Within vdW-DF-C09, ordered Ge$_{1.5}$Sn$_{0.5}$SiN$_{4}$ (#6) is found to have a ΔH$_{mix}$ relative to Ge$_{3}$Si$_{3}$N$_{8}$ (Pm) and Ge$_{3}$Sn$_{3}$N$_{8}$ (Pm) of 32.11 meV per atom.
In experiments on bulk TlInS2 (layered, C2/c), the smallest direct gap is 2.58 eV (10 K, absorption and reflection spectroscopy). Within HSE06@PBE, a (100) slab of TlSe-type TlInS$_{2}$ (#140) (15.5 Å film) is found to have a calculated direct band gap of 1.611 eV.